Calculated properties

Within AM05, AlInScAg (Pmmm) is found to have a formation enthalpy of -0.33 eV per atom.

Within Stillinger-Weber (force field), CdHgZn2Te4 (Cm) (+0.5% biaxial strain in the (001) plane) is found to have an average volume per atom of 31.1 Å3/atom.

Experiment gives CrGa2Sb2 (orthorhombic Iba2) an ordered moment of 1.5 μB (ceramic, for Cr, SQUID magnetometry). CrGa2Sb2 (Ibam) was studied in MGGAC, where its electronic DOS in a window of about ±0.2 eV centered on the Fermi energy equals 0.083 states/eV per atom, its spin polarisation near the Fermi level equals -47.86 % and its max. atomic spin moment ms equals 2.274 μB.

Sn3CaSr2O9 (Pm) was studied in MACE-MPA-0 (machine-learned potential), where its K0 equals 139 GPa.

Experiment gives unstrained Pd2As (Cmc21) a volume of 14.98 Å³/atom (diffraction). Pd2As (Cmc2_1) (under biaxial strain of -2.4% in the (001) plane) was studied in r2SCAN meta-GGA, where its average volume per atom equals 15.4 Å3/atom.

Within AM05, Co2Fe2Mn (Fmm2) (remark: doubtful: it includes the strain energy of another functional's geometry) is found to have a formation enthalpy of 0.07 eV per atom.

Within r2SCAN+rVV10, In2SnSe4 (R-3m) (remark: doubtful: two programs disagree under rev-vdW-DF2) is found to have a lattice constant c of 38.73 angstrom.

Within r2SCAN meta-GGA, LiBaSi (P6_3/mmc) (remark: doubtful: it relaxed to a cell whose proportions differ from the given one's by over 8%) is found to have a K0 of 28 GPa.

Within r2SCAN meta-GGA, C3H6N6O5 (P2_1/c) (at 1.5 GPa) (remark: doubtful) is found to have a mh* (harmonic average over directions) of 6.449 m₀.

Within GAM, AlMn4C2As (P-6m2) (magnetic ordering: ferromagnetic) (remark: doubtful: it relaxed to a cell whose proportions differ from the given one's by over 8%) is found to have a formation enthalpy of 0.22 eV per atom.

Within DFT (PBEsol), Sn2Fe5Si (Cmmm) (under uniaxial strain of +1.5% in the [010] direction) (remark: not the ground state) is found to have a maximum distance from Sn to its first-shell neighbors of 3.097 angstrom and a mean transverse strain ε_trans of -0.602 %.

Within r2SCAN meta-GGA, Ni7Mo (Fm-3m) (-4.5% biaxial (001) strain at constant perpendicular cell length) is found to have an average nearest-neighbor distance of 2.391 angstrom, a d_min(Mo–first shell) of 2.391 angstrom and a maximum distance from Mo to its first-shell neighbors of 2.448 angstrom.

LiMgPtBi (F-43m) (on the lattice of LiMgPtSb) was studied in r2SCAN meta-GGA, where its electronic DOS in a window of about ±0.2 eV centered on the Fermi energy equals 0.128 states/eV per atom, its Voigt–Reuss–Hill shear modulus equals 27.92 GPa, its modulus of elasticity (Hill average) equals 77.54 GPa, its elastic stiffness c11 equals 133.3 GPa, its elastic stiffness c12 equals 107.8 GPa and its elastic stiffness c44 equals 46.81 GPa.

Within DFT (PBEsol), CrRhPd6 (P4/mmm) (-2% biaxial strain in the (110) plane) (remark: doubtful) is found to have a magnetic moment of 0.00 μB per atom.

Ge3Si4C3 (Cm) (+0.5% biaxial strain in the (100) plane) was studied in r2SCAN meta-GGA, where its maximum distance from C to its first-shell neighbors equals 2.063 angstrom and its strain perpendicular to the (100) plane equals -0.337 %.

Within PET-OMat-S (machine-learned potential), Mn4TaTi3 (Fmmm) is found to have a K0 of 181 GPa.

In6BSb7 (R3) was studied in r2SCAN meta-GGA (remark: without LO-TO splitting), where its highest-frequency Γ mode without LO–TO splitting equals 480 cm^-1.

Bi4Cu2Ag (R-3m) (at 1.5 GPa) was studied in rMS-RPBEl, where its electronic DOS in a window of about ±0.2 eV centered on the Fermi energy equals 0.436 states/eV per atom.

1T-hafnium(IV) selenide (uniaxial ε_[0001] = +3%, ε⊥ = 0) was studied in vdW-DF2, where its me* equals 0.57 m₀.

InAg3AuNi (P-6m2) was studied in HSE06 hybrid DFT, where its electronic DOS in a window of about ±0.2 eV centered on the Fermi energy equals 0.280 states/eV per atom.

NiBa2P2 (I4/mmm) was studied in AM05, where its electronic DOS in a window of about ±0.2 eV centered on the Fermi energy equals 0.858 states/eV per atom, its spin polarisation near the Fermi level equals -14.81 % and its max. atomic spin moment ms equals 0.519 μB.

Au4Ti (I4/m) (under biaxial strain of +2% in the (001) plane) was studied in r2SCAN meta-GGA, where its strain energy per atom equals 3.256 meV per atom and its direction-averaged in-plane stress σip (positive for tension) equals 1.477 GPa.

Within DFT-LDA, Ru5CrSi4 (P4/mmm) (remark: not the ground state) is found to have an electronic DOS in a window of about ±0.2 eV centered on the Fermi energy of 0.440 states/eV per atom and a max. atomic spin moment ms of 0.000 μB.

InGeP (P3m1) was studied in r2SCAN meta-GGA, where its me* equals 0.03 m₀.